DFT results

With PBE+D3(BJ), we obtain for CuInI₃Br in Cm, No. 8 a density of 5.586 g/cc, an avg. NN distance rNN of 2.738 angstrom, a lattice parameter a of 13.33 angstrom, a unit-cell edge length b of 4.047 angstrom, a c-axis lattice parameter of 7.142 angstrom and an angle between the a and c axes of the conventional cell of 99.51 °. With r2SCAN, we obtain for Cr₂Si₂O₇ in C2/m, No. 12 a calculated E_CBM − E_VBM over the mesh k-points only (may exceed the true Eg, taken as 0 if below 0.1 eV) of 2.65 eV. With PET-OMAD-S (machine-learned potential), we obtain for Y₄Pd₄AlBi in P4/m, No. 83 a V/N of 21.3 Å³ per atom. With PBE+D3(BJ), we obtain for Mo₃ReS₆Se₂ in P3m1, No. 156 (remark: doubtful) a DOS within ~0.4 eV of EF of 0.269 states/eV per atom and an electron spin polarization in an energy window around EF of 13.94 %. With r2SCAN, we obtain for Sr₂TiSnO₆ in Fm-3m, No. 225 (remark: doubtful) a hole effective mass (harmonic mean over directions) of 1.114 m0. Calculations on Rb2AgInBr6 in Fm-3m (-1.2% biaxial strain in the (001) plane) with PBEsol yield a strain energy of 1.605 meV per atom and a mean biaxial stress (tension positive) of -0.690 GPa. Calculations on silver indium telluride in R3m, No. 160 (+1.6% isotropic strain within the (11-20) plane) with PBE+D3 yield a V/N of 34.2 Å³ per atom. Experiment gives unstrained AgInTe2 (I-42d) a volume of 33.02 Å³/atom (diffraction). Calculations on Cu₂ClBr in P3m1, No. 156 (+1.6% isotropic strain within the (0001) plane) with PET-MAD-S 1.6 (machine-learned potential) yield a V/N of 21.1 Å³ per atom. With PBE, we obtain for hexagonal molybdenum phosphide a V/N of 14.6 Å³ per atom. In experiments on it, the volume is 14.35 Å³/atom (diffraction). Calculations on BaSrO₂ in R-3m, No. 166 (-3% isotropic strain within the (0001) plane) with WC yield a hole effective mass (harmonic mean over directions) of 1.101 m0, a strain energy of 18.11 meV per atom and a mean biaxial stress (tension positive) of -5.383 GPa. Calculations on SnZn₃O₄ in Cm, No. 8 with PBEsol yield a V/N of 13.1 Å³ per atom. Calculations on Sr2ScVO6 in P4/mmm with PBEsol yield a DOS within ~0.2 eV of EF of 0.120 states/eV per atom.